Calculated properties

formula	space group	system	experiment	theory	remark	RI	birefringence Δn
RbCoF3	Pm-3m	on the r2SCAN+D4 structure	refractive index = 1.511 (at 589 nm)	PBEsol+U	on the structure from r²SCAN+D4, of the electrons alone, at long wavelengths	1.64	0.000
monoclinic La<sub>2</sub>Ti<sub>2</sub>O<sub>7</sub>	-	-	-	DFT-LDA	of the electrons alone, at long wavelengths	2.41	0.116
BaTm<sub>2</sub>ZnO<sub>5</sub>	Pnma	-	-	revPBE+D3	of the electrons alone, at long wavelengths	2.12	0.0220
Ca2AlNbO6	P21/c	-	-	DFT (PBE)	of the electrons alone, at long wavelengths	2.14	0.0190
YAG (Y3Al5O12)	Ia-3d	on the r2SCAN+rVV10 structure	refractive index = 1.83 (cubic, single crystal, at 589 nm, synthetic)	r2SCAN meta-GGA	of the electrons alone, at long wavelengths	1.84	0.000
orthorhombic I	Cmce	-	refractive index = 3.34 (at 1800 nm)	BLYP	it relaxed far from the starting structure; of the electrons alone, at long wavelengths	2.13	1.61
Mg<sub>2</sub>Si	Fm-3m	on the r2SCAN structure	refractive index = 4 (at 550 nm, approximate value)	DFT (PBEsol)	on the structure from r²SCAN, of the electrons alone, at long wavelengths	3.95	0.000
NiTa<sub>2</sub>O<sub>6</sub>	P4<sub>2</sub>/mnm	-	-	HSEsol	of the electrons alone, at long wavelengths	2.20	0.105
diopside (CaMgSi<sub>2</sub>O<sub>6</sub>)	C2/c	-	refractive index = 1.683 (diopside, at 589 nm, mean over optical directions), size of the birefringence = 0.029 (diopside, single crystal, natural gem material)	r2SCAN meta-GGA	of the electrons alone, at long wavelengths	1.69	0.0370
tetragonal scheelite BiVO<sub>4</sub>	-	-	BiVO4 (phase not stated): refractive index = 2.45 (single crystal, at 670 nm, mean refractive index)	HSE06 hybrid DFT	of the electrons alone, at long wavelengths	2.43	0.170
Ba<sub>3</sub>NiTa<sub>2</sub>O<sub>9</sub>	P-3m1	on the r2SCAN+rVV10 structure	-	HSE06 hybrid DFT	on the structure from r²SCAN+rVV10, of the electrons alone, at long wavelengths	2.09	0.0138
rock salt NaBr	Fm-3m	on the r2SCAN+rVV10 structure	refractive index = 1.613 (extrapolated to infinite wavelength)	HSE06 hybrid DFT	on the structure from r²SCAN+rVV10, of the electrons alone, at long wavelengths	1.66	0.000
chalcopyrite-type ZnSnP<sub>2</sub>	-	on the r2SCAN+D4 structure	-	r2SCAN meta-GGA	of the electrons alone, at long wavelengths	3.24	0.00165
CdO	Fm-3m	-	refractive index = 2.37 (at 589 nm)	PBE0	of the electrons alone, at long wavelengths	2.26	0.000
LiF	Fm-3m	-	refractive index = 1.39 (average index)	revPBE+D3	of the electrons alone, at long wavelengths	1.43	0.000
1:2 ordered perovskite Ba<sub>3</sub>MgTa<sub>2</sub>O<sub>9</sub>	-	-	-	HSE06 hybrid DFT	of the electrons alone, at long wavelengths	2.01	0.0203
rhombohedral Sb<sub>2</sub>Te<sub>3</sub>	-	on the r2SCAN+rVV10 structure	refractive index = 9 (trigonal)	r2SCAN+rVV10 with independent particles and G0W0's gap	at long wavelengths	6.17	0.573
baryte (BaSO<sub>4</sub>)	-	-	refractive index = 1.637 (barite, single crystal, at 589 nm), size of the birefringence = 0.012 (barite, at 589 nm, approximate value)	r2SCANh	of the electrons alone, at long wavelengths	1.63	0.0139
C-type Sc<sub>2</sub>O<sub>3</sub>	-	on the r2SCAN+D4 structure	refractive index = 1.994 (at 589 nm)	r2SCAN meta-GGA	of the electrons alone, at long wavelengths	2.06	0.000
scheelite-type KIO<sub>4</sub>	-	-	refractive index = 1.63 (at 589 nm)	r2SCAN meta-GGA	of the electrons alone, at long wavelengths	1.62	0.0311
rutile MnF<sub>2</sub>	-	on the r2SCAN+U structure	refractive index = 1.476 (rutile, single crystal), size of the birefringence = 0.029 (at 632 nm)	r2SCAN+U with independent particles and G0W0's gap, at long wavelengths	-	1.47	0.0197
Sr<sub>2</sub>InNbO<sub>6</sub>	P2<sub>1</sub>/c	-	-	PBE0	of the electrons alone, at long wavelengths	2.02	0.00758
CdCl2-type NiI<sub>2</sub>	R-3m	-	-	HSE06+D3	of the electrons alone, at long wavelengths	2.43	0.272
rock salt BaSe	-	on the r2SCAN+D4 structure	refractive index = 2.268 (cubic, at 589 nm, 298 K)	r2SCAN meta-GGA	of the electrons alone, at long wavelengths	2.18	0.000